GaB3P2Sb2 in R3m, #160 by PBE -> energy of formation 0.10 eV/atom
LaY in R3m, #160, -1.5% biaxial strain in the (0001) plane, other dimensions held by r²SCAN -> density of states within about 0.2 eV of the Fermi level 1.409 states/eV per atom, energy relative to the unstrained cell 4.285 meV/atom, mean in-plane stress, positive in tension -1.325 GPa
L12 PtNi3 in Pm-3m, on the lattice of PtCu3 by PBEsol -> net moment 0.63 μB/atom; vs lab value: unstrained PtNi3 (Cu3Au type, Pm-3m): saturation moment per atom = 0.415 μB (0 K, ordered state)
HfTe2, 2D form, +3% biaxial strain in its plane by SCAN -> lowest optical phonon at the zone centre (negative if imaginary) 80.48 cm⁻¹
Sc2H3P3O9 in P63/m, #176, +3.6% biaxial strain in the (0001) plane by SevenNet-0 (machine-learned potential) -> volume 15.5 Å³/atom; vs lab value: unstrained Sc2H3P3O9 (P63/m): volume = 13.52 Å³/atom (293 K, diffraction)
BiSbSe3 in Cm, #8 by PBE+D3 -> energy of formation -0.27 eV/atom
SrSnO3 in Pm-3m, #221, at 20 GPa by MACE-MPA-0 (machine-learned potential) (remark: without LO-TO splitting) -> top optical phonon 827 cm-1
Be12Ti in I4/mmm, #139 by TPSS -> density of states within about 0.4 eV of the Fermi level 0.218 states/eV per atom
MnCd2Zn5O8 in P3m1, #156 by PBEsol -> net moment 0.30 μB/atom
Ge3Si3N8 in Pm, #6 by PBE -> volume 11.8 Å³/atom
Cu3GeO4 in C2/m, #12 by PBE+U -> density of states within about 0.4 eV of the Fermi level 0.377 states/eV per atom
KHgSb in P63/mmc, -3% uniaxial strain along [1-100] by PET-OMAD-S (machine-learned potential) -> energy relative to the unstrained cell 6.548 meV/atom, uniaxial stress, positive in tension -2.027 GPa
C15 ScAl2 in Fd-3m, #227, at 6 GPa by PBEsol -> density of states within about 0.2 eV of the Fermi level 0.592 states/eV per atom, melting point 1932 K; vs lab value: ScAl2 (Fd-3m) at ambient pressure: melting point = 1693 K
TiTaGe2 in Pmm2, #25, +2% biaxial strain in the (100) plane, other dimensions held by PBEsol -> density of states within about 0.2 eV of the Fermi level 0.463 states/eV per atom, mean Fermi velocity 5.645 10⁵ m/s, mean in-plane stress, positive in tension 6.686 GPa
Ruddlesden–Popper Sr3Ti2O7 in I4/mmm by MACE-MPA-0 (machine-learned potential) -> volume 13.3 Å³/atom; vs lab value: volume = 12.92 Å³/atom (diffraction)
MnFe3 in Pmm2, #25, -1.6% biaxial strain in the (010) plane by r²SCAN -> volume 9.7 Å³/atom
LaBiFe2O6 in R32, at 2.5 GPa by SevenNet-l3i5 (machine-learned potential) -> volume 11.9 Å³/atom
KLaO2 in R-3m, #166, on the lattice of KGdO2 by r²SCAN -> calculated smallest direct gap 3.831 eV
W4S7Se in P3m1, #156, -3% uniaxial strain along [11-20] by rev-vdW-DF2 -> lattice constant a 3.177 Å, lattice constant c 25.09 Å, density 8.015 g/cm³, mean distance to the nearest neighbour 2.413 Å, shortest distance from S to its first shell of neighbours 2.398 Å, longest distance from S to its first shell of neighbours 2.428 Å
TaPtGe in P4/nmm, #129, at 2 GPa by PET-MAD-S 1.6 (machine-learned potential) -> volume 16.6 Å³/atom
InGaN2 in Cm, #8, +2.4% biaxial strain in the (010) plane by PBEsol -> lattice constant a 12.73 Å, lattice constant b 3.285 Å, lattice constant c 8.133 Å, density 6.446 g/cm³, mean distance to the nearest neighbour 2.020 Å, shortest distance from N to its first shell of neighbours 1.965 Å
orthorhombic NiGe in Pnma, -2.25% uniaxial strain along [100], other dimensions held by r²SCAN -> density of states within about 0.2 eV of the Fermi level 0.302 states/eV per atom
Ga2AlAs3 in C222, #21 by PBE -> volume 23.7 Å³/atom
TaAsO in C2/m by SevenNet-l3i5 (machine-learned potential) -> energy of formation -1.16 eV/atom
Sr3AsSb in Pm-3m, #221, at 1.5 GPa by PBEsol -> lattice constant a 5.673 Å, density 4.179 g/cm³, mean distance to the nearest neighbour 3.072 Å, shortest distance from Sb to its first shell of neighbours 4.012 Å, longest distance from Sb to its first shell of neighbours 4.012 Å, change in volume -4.251 %
In2PAs in P-4m2, #115 by revPBE+D3(BJ) (remark: without LO-TO splitting) -> top optical phonon 307 cm-1
MnNiP in P-62m, #189, +3% biaxial strain in the (0001) plane by PBEsol -> net moment 0.73 μB/atom
LiBrF in I4/mmm, #139 by LDA -> lowest optical phonon at the zone centre (negative if imaginary) -233.3 cm⁻¹
InGaSb2 in P3m1, +2% biaxial strain in the (0001) plane by r²SCAN -> energy relative to the unstrained cell 7.253 meV/atom, mean in-plane stress, positive in tension 2.005 GPa
Ga2NAs in P3m1, #156, +1% uniaxial strain along [11-20] by PBE -> density of states within about 0.2 eV of the Fermi level 0.139 states/eV per atom, energy relative to the unstrained cell 0.612 meV/atom, uniaxial stress, positive in tension 1.051 GPa
Cd2SbCl in R-3m, on the lattice of Cd2AsCl by AM05 -> density of states within about 0.2 eV of the Fermi level 0.277 states/eV per atom, mean Fermi velocity 7.402 10⁵ m/s
Ni9Pt2Pd in P4/mmm, #123 by PBE -> lattice constant a 3.651 Å, lattice constant c 10.95 Å, density 11.66 g/cm³, mean distance to the nearest neighbour 2.579 Å